Computed values

As measured, SrTiO3 (Pm-3m) has a volume of 11.91 Å³/atom (diffraction). Within DFT-r2SCAN, cubic SrTiO3 (Pm-3m) is found to have a volume per atom of 12.0 Å3/atom. Within r²SCAN+rVV10, CuPt-ordered AlAs₂Ga is found to have a volume per atom of 22.7 Å3/atom.